Computed values

| compound | symmetry | system | theory | remark | result | experiment |
|---|---|---|---|---|---|---|
| Ga4AlAs5 | Cm, #8 | - | PBE | - | ΔHf -0.4 eV per atom | - |
| K3Cl2I | P-6m2, #187 | at 8 GPa | PBEsol | - | hole conductivity effective mass (directional harmonic mean) 0.690 m0 | - |
| NbN | P63mc, #186 | - | optB86b-vdW | - | volume 13 Å³ per atom | NbN (Fm-3m): volume = 10.50 Å³/atom (diffraction) |
| GeBi2Te4 | R3m | +3% biaxial strain in the (0001) plane, other dimensions held | rVV10 | - | mean NN distance 3.116 Å; shortest Ge–X distance (X in the first shell) 2.956 Å; longest Ge–neighbour distance in the first coordination sphere 2.956 Å | - |
| MoSeTe | Pm, #6 | +1.6% biaxial strain in the (001) plane | rev-vdW-DF2 | - | lattice parameter along the a axis 6.004 Å; b-axis lattice constant 3.472 Å; c-axis lattice parameter 13.56 Å; crystal density 7.111 g cm⁻³; mean NN distance 2.615 Å; shortest Se–X distance (X in the first shell) 2.548 Å | - |
| Sn2GeGa5 | P3m1 | on the lattice of Sn2GeSi5 | optB88-vdW | - | calculated E_gap 0.0 eV | - |
| W2SSe3 | - | isolated sheet | PBEsol | - | hole conductivity effective mass (directional harmonic mean) 0.442 m0 | - |
| La2CdSiO6 | P4/mmm, #123 | on the lattice of La2CoSiO6 | PBEsol | - | mean NN distance 1.958 Å; ⟨d⟩ from the Cd site to its 4 NNs 1.871 Å | - |
| InGa2P2Sb | P3m1, #156 | - | r2SCAN+rVV10 | - | density of states within about 0.2 eV of the Fermi energy 0.098 states/eV per atom | - |
| Li2PbTeO6 | R3 | - | GW (G₀W₀@PBE) | - | calculated lowest direct band-gap energy E_dir 2.043 eV | - |
| InAuAl2P4 | Pmm2, #25 | - | PBEsol | - | crystal density 4.704 g cm⁻³; mean NN distance 2.386 Å; lattice parameter along the a axis 3.884 Å; b-axis lattice constant 7.667 Å; c-axis lattice parameter 5.805 Å; ⟨d⟩ from the Au site to its 4 NNs 2.406 Å | - |
| CuGaW2O8 | P2, #3 | - | PET-MAD-S 1.6 (machine-learned potential) | - | volume 11 Å³ per atom | - |
| Zr2Mo5CrN8 | P2/m, #10 | +2.4% biaxial strain in the (001) plane | PBEsol | doubtful | net magnetization 0.1 Bohr magnetons per atom | - |
| Tl2As2HfS6 | P-3, #147 | - | PBE | - | elastic tensor component C13 14.08 GPa; elastic tensor component C33 27.27 GPa; elastic tensor component C44 9.26 GPa; VRH Poisson's ratio 0.285; vL (polycrystal) 2.932 km s⁻¹; vt (polycrystal) 1.608 km s⁻¹ | - |
| PbZnSSe | Pmm2, #25 | - | LDA | doubtful: the gap is so narrow that the bands may be inverted | hole conductivity effective mass (directional harmonic mean) 0.345 m0 | - |
| rock-salt CsBr | Fm-3m, #225 | - | r2SCAN+D3(BJ) | - | ΔHf -2.2 eV per atom | CsBr (Pm-3m): formation enthalpy = -97.7 kcal/mol (298 K) |